Heusler Rh2CuSn, +2.4% biaxial strain in the (001) plane by LDA -> density of states N(E) averaged over approximately EF ± 0.2 eV 0.355 states/eV per atom, mean magnitude of the group velocity on the Fermi surface 5.602 10⁵ m/s, energy difference ΔE with respect to the unstrained lattice 9.758 meV atom⁻¹, average of the two in-plane principal stresses (tension taken as positive) 4.892 GPa
hexagonal Y2VP2O2 (space group No. 187), at 2.5 GPa by optB88-vdW (remark: doubtful) -> density of states N(E) averaged over approximately EF ± 0.2 eV 0.318 states/eV per atom
hexagonal CoFe (space group No. 187) by PBEsol (remark: doubtful) -> density of states N(E) averaged over approximately EF ± 0.2 eV 1.811 states/eV per atom, mean magnitude of the group velocity on the Fermi surface 2.418 10⁵ m/s
monoclinic HfZrNb2N4 (space group No. 10), -1.6% biaxial strain in the (001) plane by PBEsol -> density of states N(E) averaged over approximately EF ± 0.2 eV 0.345 states/eV per atom, energy difference ΔE with respect to the unstrained lattice 8.602 meV atom⁻¹, average of the two in-plane principal stresses (tension taken as positive) -7.732 GPa
tetragonal ordered Cu3P0.5As0.5 (space group No. 123) by PBE -> density of states N(E) averaged over approximately EF ± 0.2 eV 0.307 states/eV per atom
Ti5AlI2 (space group I4/mmm), -3% uniaxial strain along [001], other dimensions held by LDA (remark: doubtful: the average over energy may be far from the value at the Fermi level itself, and can even change the other way) -> density of states N(E) averaged over approximately EF ± 0.2 eV 1.020 states/eV per atom
orthorhombic ordered Hf0.5Ti0.5Si (space group No. 26), +1% biaxial strain in the (001) plane by PBE -> density of states N(E) averaged over approximately EF ± 0.2 eV 0.279 states/eV per atom, energy difference ΔE with respect to the unstrained lattice 2.588 meV atom⁻¹, average of the two in-plane principal stresses (tension taken as positive) 2.589 GPa
La2CrNiO6 (space group Fm-3m) by r2SCAN+rVV10 -> density of states N(E) averaged over approximately EF ± 0.2 eV 0.642 states/eV per atom, DOS spin polarization near EF 100 %, largest local magnetic moment (spin contribution) 2.399 Bohr magnetons
monoclinic Au3Bi2Sn (space group No. 12) by PBEsol (remark: doubtful) -> density of states N(E) averaged over approximately EF ± 0.2 eV 0.389 states/eV per atom
tetragonal SiNbCN (space group No. 123) by PBE -> density of states N(E) averaged over approximately EF ± 0.2 eV 0.493 states/eV per atom, mean magnitude of the group velocity on the Fermi surface 6.592 10⁵ m/s, orientationally averaged unscreened plasma frequency 8.040 eV, free-carrier plasma energy in the ab plane 8.121 eV, Drude ħω_p (c-axis component) 7.876 eV, ρ × λ (directional average) 5.883 10⁻¹⁶ Ω m²
hexagonal Ti3SeS2 (space group No. 187), -1% uniaxial strain along [0001] by rSCAN (remark: doubtful) -> density of states N(E) averaged over approximately EF ± 0.2 eV 0.195 states/eV per atom
trigonal SnMoS2Te2 (space group No. 156) by LDA -> density of states N(E) averaged over approximately EF ± 0.2 eV 0.575 states/eV per atom
fcc palladium by PBE -> density of states N(E) averaged over approximately EF ± 0.2 eV 2.272 states/eV per atom, mean magnitude of the group velocity on the Fermi surface 2.713 10⁵ m/s, Hill-averaged shear modulus GH 44.90 GPa, E_Hill 123.6 GPa, C11 200.2 GPa, C12 150.2 GPa; vs measured: shear modulus 50 GPa (fcc, 298 K, annealed), Young's modulus 121 GPa, C11 222.13 GPa (single crystal, 293 K, ultrasonic), C12 176 GPa (cubic, single crystal, 298 K, adiabatic)
trigonal ordered InP0.5Sb0.5 (space group No. 156), on the lattice of In2AsSb by PBEsol (remark: doubtful) -> density of states N(E) averaged over approximately EF ± 0.2 eV 0.065 states/eV per atom
cubic AgCu2Pt (space group No. 216), at 6 GPa by PBEsol -> density of states N(E) averaged over approximately EF ± 0.2 eV 0.304 states/eV per atom, mean magnitude of the group velocity on the Fermi surface 8.215 10⁵ m/s
cubic Pt3Fe (space group No. 221), on the lattice of Pt3Sn by r2SCAN -> density of states N(E) averaged over approximately EF ± 0.2 eV 0.767 states/eV per atom, mean magnitude of the group velocity on the Fermi surface 3.823 10⁵ m/s, DOS spin polarization near EF -26.86 %, largest local magnetic moment (spin contribution) 3.607 Bohr magnetons; vs measured: unstrained Pt3Fe (Pm-3m): ordered moment 3.3 μB (for Fe, neutron diffraction)
hexagonal Ag3Sb (space group No. 187) by AM05 -> density of states N(E) averaged over approximately EF ± 0.2 eV 0.340 states/eV per atom
NaCl-type indium(III) arsenide by LDA -> density of states N(E) averaged over approximately EF ± 0.2 eV 0.551 states/eV per atom, mean magnitude of the group velocity on the Fermi surface 8.730 10⁵ m/s, Hill-averaged shear modulus GH 31.64 GPa, E_Hill 83.33 GPa, C11 159.2 GPa, C12 34.10 GPa; vs measured: InAs (F-43m): shear modulus 28 GPa, Young's modulus 76 GPa (polycrystal)
hexagonal LaRu3Si2 (space group No. 191) by TPSS -> density of states N(E) averaged over approximately EF ± 0.2 eV 0.875 states/eV per atom
beta1-Cu3Al (space group Fm-3m) by LAK -> density of states N(E) averaged over approximately EF ± 0.2 eV 0.265 states/eV per atom, mean magnitude of the group velocity on the Fermi surface 12.01 10⁵ m/s
trigonal NbWS2Te2 (space group No. 156) by PBEsol -> density of states N(E) averaged over approximately EF ± 0.2 eV 0.631 states/eV per atom
In4NPAs2 (space group P-42m), at 2 GPa by PBEsol (remark: doubtful) -> density of states N(E) averaged over approximately EF ± 0.2 eV 0.067 states/eV per atom
trigonal niobium subcarbide (space group No. 164) by PBEsol -> density of states N(E) averaged over approximately EF ± 0.2 eV 0.469 states/eV per atom
Ge8SiC (space group Imm2), +1.12% shear strain between [100] and [010] by r2SCAN+rVV10 -> density of states N(E) averaged over approximately EF ± 0.2 eV 0.053 states/eV per atom, energy difference ΔE with respect to the unstrained lattice 0.360 meV atom⁻¹, σ_shear 0.514 GPa